DFT results

r²SCAN gives the (110) intermetallic V3Cr surface (space group P4/mmm) (6.2 Å film) a WF of 4.90 eV.

GGA-PBEsol predicts that the (10-10) surface of Ti2GaC MAX phase (space group P63/mmc) (5.3 Å film) has a WF of 4.37 eV.

HSE06 gives a (110) film of ScNi (about 9 Å thick, with Pt for the outermost Ni) a WF of 3.64 eV.

r²SCAN predicts that Cl substituting for O (1-fold site) in a sheet of CuSO4 (1 in 16) (remark: not the ground state; doubtful) has a WF of 6.23 eV.

TASK gives the (001) surface of Rb2TcBr2I4 (space group C2/m) (18.9 Å film) (remark: doubtful: a label or description may not fit the structure that was computed) a WF of 5.23 eV.

rev-vdW-DF2 gives an ultrathin sheet of carbon (C) (space group P6/mmm) (2 layers) (remark: doubtful) a WF of 4.43 eV. As measured, C (graphene, P63/mmc) has a work function of 4.34 eV (monolayer, film).

r2SCAN+rVV10 gives the (001) surface of niobium molybdenum silicide (NbMoSi) (space group Pnma) (4.0 Å film) a WF of 4.43 eV.

LDA gives the (100) intermetallic SrCa4Au2 surface (space group P21/m) (7.6 Å film) a WF of 3.18 eV.